CaNiIn2 [Cmcm], (010) surface, no spin | DFT-r2SCAN | work function 2.8 eV
CaNb2O4 [Pbcm, orthorhombic] | DFT-HSE06 | E_f -2.8 eV/atom
Zr2Rh5Si3 [Cmc21, orthorhombic] | DFT-r2SCAN | cell volume per atom 15 Å³ per atom
Sc5Pd3 [P4/mmm, tetragonal] | DFT-r2SCAN | E_f -0.7 eV/atom
Ta2V3Si3 [I4cm] | DFT-r2SCAN | cell volume per atom 14 Å³ per atom
GaAlO3 [R32] | DFT-HSE06 | computed Eg 6.1 eV; vs lab value: GaAlO3 (alloy, R-3c): band gap 6.45 eV (film, XPS energy-loss onset)
PtSbTe [P213] | r2SCAN+rVV10 | bulk modulus B 105 GPa
Zn17CrW18N36 [C2/m, monoclinic], (2 0 1) facet | DFT-r2SCAN (remark: perhaps lowered by a distortion) | surface energy per unit area 2.1 J m⁻²
Nb18CrGa11 [C2, monoclinic] | DFT-r2SCAN | maximum local moment m_max 2.32 μ_B | magnetization 0.00 T | magnitude of the spin polarization at the Fermi level 0.00 % | lowest energy among non-FM spin configurations, referenced to FM -10 meV per magnetic atom
AgSe2 [Pa-3, cubic], (2 0 1) facet | r2SCAN+rVV10 | surface energy per unit area 0.6 J m⁻²
CoGa7Si8O28 [P1], (01-1) surface | DFT-r2SCAN (remark: may be polar) | surface energy per unit area 1.6 J m⁻²
Cu4MnTe4 [I-42m, tetragonal] | r2SCAN+rVV10 | E_form of the lowest-energy stoichiometric antisite pair 0.38 eV